At the DFT-PBEsol level, Si2GeN4 in P21/m, monoclinic ((100) biaxial strain, ε = +2.4%) shows a length of lattice vector a of 7.677 Å, a unit-cell edge length b of 3.036 Å, a length of lattice vector c of 7.959 Å, a mass per unit volume of 3.846 g/cm^3, an average nearest-neighbor distance of 1.763 Å and a minimum first-shell coordination distance d_min of Si of 1.735 Å. According to DFT-PBE, WZ InP (pressure: 0.5 GPa) has a length of lattice vector a of 4.195 Å, a length of lattice vector c of 6.883 Å, a mass per unit volume of 4.616 g/cm^3, an average nearest-neighbor distance of 2.571 Å, a minimum first-shell coordination distance d_min of In of 2.571 Å and a distance from In to its farthest first-shell neighbor of 2.579 Å. When InP (F-43m) at ambient pressure is measured, the density is 4.787 g/cm³ (300 K). When InP (P63mc) is measured, a = 4.142, c = 6.801 Å (nanostructure, X-ray diffraction). At the PBE+U level, Eu4IrCd in F-43m, cubic shows a length of lattice vector a of 14.64 Å. At the DFT-PBE level, TmVO4 in I41/amd, tetragonal (+2% axial strain in the [110] direction) shows a length of lattice vector a of 7.179 Å, a length of lattice vector c of 6.278 Å, a mass per unit volume of 5.832 g/cm^3, an average nearest-neighbor distance of 1.821 Å, a minimum first-shell coordination distance d_min of O of 1.723 Å and a distance from O to its farthest first-shell neighbor of 1.723 Å. As measured, unstrained TmVO4 (tetragonal, I41/amd) has a = 7.014, c = 6.223 Å. At the DFT-PBEsol level, Pb7C4Ge3 in R3m, rhombohedral (pressure: 3 GPa) shows a length of lattice vector a of 3.572 Å, a length of lattice vector c of 83.00 Å, a mass per unit volume of 9.320 g/cm^3, an average nearest-neighbor distance of 2.419 Å and a mean distance between the Pb site and its first-shell neighbors of 2.390 Å. According to DFT-PBE, Na2BiSbO6 in R3 (-1% biaxial strain in the (0001) plane) has a length of lattice vector a of 5.478 Å, a length of lattice vector c of 16.34 Å, a mass per unit volume of 5.545 g/cm^3, an average nearest-neighbor distance of 2.100 Å, a minimum first-shell coordination distance d_min of Bi of 2.121 Å and a distance from Bi to its farthest first-shell neighbor of 2.160 Å. At the DFT-PBE level, Tb2NiSi2 in C2/m shows a length of lattice vector a of 10.28 Å, a unit-cell edge length b of 4.193 Å, a length of lattice vector c of 10.10 Å and a conventional unit cell angle β of 118.5 deg. According to DFT-PBEsol, Rh2O3(II)-type In2O3 (-2.4% axial strain in the [001] direction) has a length of lattice vector a of 8.056 Å, a unit-cell edge length b of 5.560 Å, a length of lattice vector c of 5.480 Å, a mass per unit volume of 7.512 g/cm^3, an average nearest-neighbor distance of 2.135 Å and a minimum first-shell coordination distance d_min of In of 2.122 Å. In experiments on In2O3 (Pbcn), a = 7.929, b = 5.482, c = 5.59 Å (powder, on the paper's own axes). In experiments on unstrained In2O3 (Ia-3), the density is 7.2 g/cm³.